Computed values

Crystal	Symmetry	Case	Theory	Cell volume per atom [Å^3/atom]	expt.
Al2 Ga4 In1 N8 Y1	Pm	+1.2% [100] uniaxial strain	PET-MAD-S 1.6 (machine-learned potential)	12.5	-
Al2 As1 Sb1	P3m1	-	LDA	25.5	-
scandium indium nitride Sc2InN3	P-3m1	-	PET-OMat-S (machine-learned potential)	12.0	-
Na6 O1 Te5	P31m	-	PBEsol	30.3	-
Ga3 In1 S2 Se2	P3m1	+1.5% [1-100] uniaxial strain	r²SCAN+D4	24.6	-
Li1 Mn1 O4 P1	Pnma	+2.4% biaxial strain parallel to (001)	PBE	11.4	unstrained Li1 Mn1 O4 P1 (Pnma): volume 10.81 Å³/atom (diffraction)
rock-salt MgSe	Fm-3m	-	r2SCAN	20.4	-
Al6 Ge1 Si1	P-6m2	-1.5% [1-100] uniaxial strain	PET-OMAD-S (machine-learned potential)	16.1	-
Ag3 Bi2 Sb1 Se6	P-3m1	-	r2SCAN	24.4	-
Ge3SiO8	Cmmm	+3% biaxial strain in the (001) plane	PBEsol	9.4	-
t-ZrO2	-	-	SevenNet-l3i5 (machine-learned potential)	11.7	volume 11.13 Å³/atom (diffraction)
Ge1 Ni2 Si1	Pmc2_1	-0.75% [010] uniaxial strain	PBE	12.9	-